Calculated properties

| Crystal | Symmetry | Theory | Result | observed |
|---|---|---|---|---|
| Heusler MgNi₂Sb | - | PBEsol | mean atomic volume 14.1 A^3/atom | volume 13.84 Å³/atom (diffraction) |
| monoclinic Ga₂V₄O₁₃ | C2/m | r²SCAN+U | elastic shear modulus 60 GPa; Young's modulus (Y) 157 GPa | - |
| cubic Pb₂Mn₃O₈ | P2₁3 | r2SCAN | ΔEf -1.73 eV per atom | - |
| tetragonal Cu₆AgAu₆ | I4/mmm | r2SCAN | K0 151 GPa | - |